Simulation summary

La3Os in Pnma, #62, lattice parameters ordered b > a > c by r²SCAN -> lattice parameter a 7.385 angstrom, cell length b 9.998 angstrom, lattice parameter c 6.801 angstrom
ScGe in Cmcm, #63, lattice parameters ordered b > a > c by r²SCAN -> lattice parameter a 4.013 angstrom, cell length b 10.084 angstrom, lattice parameter c 3.768 angstrom; vs experiment: a = 4.007, b = 10.06, c = 3.762 Å (powder, diffraction, on the paper's own axes)
B2 RhAl by r²SCAN -> lattice parameter a 2.978 angstrom; vs experiment: a = 2.99 Å (CsCl type)
La,Nb-codoped polar orthorhombic ZrO2 (Pca2₁) with 6.25% La and 6.25% Nb on the cation sites, (001) film, 0% biaxial strain, one Zr28La2Nb2O64 SQS by r²SCAN (remark: not checked against measurements) -> lattice parameter a 5.312 angstrom, b-axis lattice constant 5.108 angstrom, lattice constant c 5.132 angstrom
16.7 cation% Sc-doped layered hexagonal AlN (buckling suppressed, dopants filling complete columns parallel to c), no external stress, supercell composition Al40Sc8N48 by GGA-PBEsol -> lattice parameter a 3.359 angstrom, lattice constant c 4.239 angstrom
rock-salt ZnO doped with 16.7 at.% Be (cation basis), fully relaxed Zn40Be8O48 supercell, one special quasi-random structure by r²SCAN+rVV10 (remark: not checked against measurements) -> lattice parameter a 4.236 angstrom
wurtzite GaN doped with 33.3% Gd on the cation sites, fully relaxed Ga32Gd16N48 supercell, one special quasi-random structure by DFT-LDA (remark: not checked against measurements) -> lattice parameter a 3.373 angstrom, lattice constant c 5.298 angstrom
rutile (001) TiO2/SnO2 SL, 1 and 1 cation planes in turn, stress-free, space group Cmm2, the ideal rutile cell's axes a ≤ b by r²SCAN+rVV10 (remark: not checked against measurements) -> lattice parameter a 4.678 angstrom, b-axis length 4.678 angstrom, lattice parameter c 3.076 angstrom, formula-unit volume 33.66 Å³, maximum absolute deviation of the lattice angles α, β, γ from 90° 0.4 degrees
wurtzite-type Al0.75Sc0.25N containing Zr at 6.25% of cation sites and charge-balancing cation vacancies at 2.08% of cation sites, (0001) film, -1% biaxial strain, one Al32Sc12Zr3N48 SQS by GGA-PBEsol (remark: not checked against measurements) -> lattice parameter a 3.251 angstrom, lattice constant c 4.971 angstrom
TiO2:W (rutile, 2 W_Ti and 1 V_Ti in 8 formula units), stress-free C2/m cell, most stable ordering found, in the frame of the ideal rutile cell with a ≤ b by GGA-PBEsol (remark: not checked against measurements) -> lattice parameter a 4.645 angstrom, b-axis length 4.645 angstrom, lattice parameter c 2.950 angstrom, formula-unit volume 31.83 Å³, maximum absolute deviation of the lattice angles α, β, γ from 90° 0.2 degrees
(Ca, Si) co-doped layered hexagonal AlN with 8.33% Ca and 8.33% Si on the cation sites, layers held flat, pinned to the wurtzite polymorph's (0001) surface mesh, biaxial in-plane strain of +1%, cation disorder from a single Al40Ca4Si4N48 SQS by r²SCAN (remark: not checked against measurements) -> lattice parameter a 3.176 angstrom, lattice constant c 4.426 angstrom
rutile TiO2 with 2 Al for Ti and 1 O vacancy in 16 formula units, lowest arrangement found, (110) film strained 50% of the way to the lattice of MoO2, space group Cm, the ideal rutile cell's axes a ≤ b by DFT-LDA (remark: not checked against measurements; the rutile cell can't hold a distortion that may lower it; for one orientation of the dopants) -> lattice parameter a 4.625 angstrom, b-axis length 4.625 angstrom, lattice parameter c 2.835 angstrom, formula-unit volume 30.32 Å³, maximum absolute deviation of the lattice angles α, β, γ from 90° 0.2 degrees